Crystal & Space group & System & Method & Remark & Result & lab value \\
\hline
Sr2Pd4GeBi3 & P-4m2 & Pd_Bi⁰ center (4-fold site), 30-atom supercell, elemental reference states & HSE & doubtful: it includes the strain energy of another functional's geometry & defect formation enthalpy ΔHf 0.44 eV & - \\
α-PbO2-type tin dioxide & - & B_Sn center, 1 of 8 replaced & r2SCAN+D3(BJ) & - & substitutional energy 2.89 eV & - \\
Mg4Au2Sn & R-3m & (0001) surface, 7.7 Å film & r²SCAN & - & DOS near EF (about ±0.2 eV) 0.266 states/eV per atom & - \\
Cs4HCl2Br & P2/m & Rb substituting for Cs (next to 2 Br, 3 Cl and 1 H), 1 in 16 & r²SCAN & - & a-axis length 8.547 Å; length of lattice vector b 4.921 Å; cell length c 8.559 Å; average distance from the impurity site to the 6 nearest atoms 3.386 Å; relative change in mean atomic volume -1.114 % & - \\
Y2CoZn & P4/mmm & - & GGA-PBEsol & - & mean atomic volume 19.9 A^3/atom & - \\
tellurium (Te) & Pm-3m & (001) surface plane, thickness t = 13.0 Å & LDA & - & computed band-gap energy 0.00 eV & Te (P3121): band gap 0.34 eV (at 10 K, by optical absorption, on a single crystal) \\
ScBiS3 & P21/m & (100) surface, 6.1 Å film & BEEF-vdW & - & E_vac − E_CBM 4.55 eV & - \\
cuprite copper(I) oxide & - & Mo_Cu center, 1 of 32 replaced & r²SCAN & - & net spin magnetisation per cell 5 Bohr magnetons & - \\
In2Ba3P4 & C2/c & As_P center (site 1 of 2), 1 of 16 replaced & GGA-PBEsol & - & substitutional energy -0.11 eV & - \\
BiSn2Ag & Cmcm & (001) surface plane, thickness t = 4.3 Å & HSE & - & DOS near EF (about ±0.2 eV) 0.328 states/eV per atom & - \\
indium(III) telluride (In2Te3) & - & Al_In center (site 1 of 2) in a sheet, 1 of 14 replaced & HSE & - & E_vac − E_VBM 5.13 eV & - \\
FeMnSr2O6 & P4/mmm & Mn_Fe⁰ center, 40-atom supercell & PBEsol+DMFT & - & max. long-lived d moment (PM state) 3.632 Bohr magnetons; largest equal-time local magnetic moment of any d shell 3.810 Bohr magnetons & - \\
WV2TiN2 & Imm2 & - & LDA & - & DOS near EF (about ±0.2 eV) 0.810 states/eV per atom & - \\
AuPd & C2/m & Au_Pd⁰ center, supercell size: 36 atoms, chemical potential limit: Au-rich & GGA-PBEsol & - & defect formation enthalpy ΔHf -0.21 eV & - \\
Ni3Cu2Ga & Cmmm & (100) surface, 11.0 Å film & r2SCAN+rVV10 & - & surface energy 2.35 J m⁻² & - \\
Zn2Rh3Mo & P4/mmm & (101) surface plane, thickness t = 5.4 Å & HSE & - & DOS near EF (about ±0.2 eV) 0.382 states/eV per atom & - \\
CuAsO2 & P-1 & 2D slab, 3 monolayers & LDA+U & - & electron effective mass 0.89 m₀ & - \\
FeLiO3 & Pnna & (100) surface plane, thickness t = 7.1 Å & HSE & not the ground state & E_vac − E_CBM 6.75 eV & - \\
Mg14GaSn & Amm2 & neutral H interstitial, 32-atom cell & EV93 & - & DOS near EF (about ±0.4 eV) 0.384 states/eV per atom & - \\
HfPtPd2 & Cmcm & - & GGA-PBEsol & - & computed band-gap energy 0.00 eV & - \\
LaZr2Ir2 & I4/mmm & neutral Ir interstitial, 25-atom cell & vdW-DF-C09 & - & DOS near EF (about ±0.4 eV) 0.709 states/eV per atom & - \\
B4N3P & Amm2 & neutral P vacancy, 64-atom cell, from the pure elements & r²SCAN & - & defect formation enthalpy ΔHf 1.11 eV & - \\
Au6Pd2Cr & C2/m & (001) surface plane, thickness t = 12.1 Å & TM & not the ground state & work function 5.06 eV & - \\
ordered Ba0.5Sr0.5IrO3 & P3m1 & - & r²SCAN & - & crystal density 8.059 g/cc; mean distance to the closest neighbouring atom 2.155 Å; a-axis length 5.695 Å; cell length c 5.175 Å; mean interatomic distance between barium and its 9 nearest neighbouring atoms 2.842 Å; mean interatomic distance between strontium and its 9 nearest neighbouring atoms 2.807 Å & - \\
Sn2CdPbSe4 & Pmmm & - & MS-PBEl & - & formation energy -0.40 eV atom⁻¹ & - \\
Bi2Mn2Ba & I4/mmm & (101) surface plane, thickness t = 4.3 Å & HSEsol & not the ground state; doubtful: it includes the strain energy of another functional's geometry & surface energy 0.61 J m⁻² & - \\
LaB2C & R-3m & - & r²SCAN & - & DOS near EF (about ±0.4 eV) 0.275 states/eV per atom & - \\
InPd2Y2 & P4/mbm & Li_Pd center, 1 of 12 replaced & HSE & - & substitutional energy 1.92 eV & - \\
Rb2Co2NiS4 & Fmmm & - & vdW-DF2 & - & computed band-gap energy 0.21 eV & - \\
Bi2Ge3O9 & P6_3/m & As_O center (next to 1 Ge), 1 of 18 replaced & HISS & - & computed widest gap in the density of states around EF 2.212 eV; computed occupied-unoccupied gap 2.212 eV; net spin magnetisation per cell 1 Bohr magnetons; maximum local spin moment 0.415 Bohr magnetons & - \\
Ni2YbSi2 & I4/mmm & (100) surface plane, thickness t = 7.8 Å & optB86b-vdW & - & work function 4.32 eV & - \\
Mg2ScSn3 & Cmmm & (010) surface, 21.4 Å film & HSE & - & computed band-gap energy 0.00 eV & - \\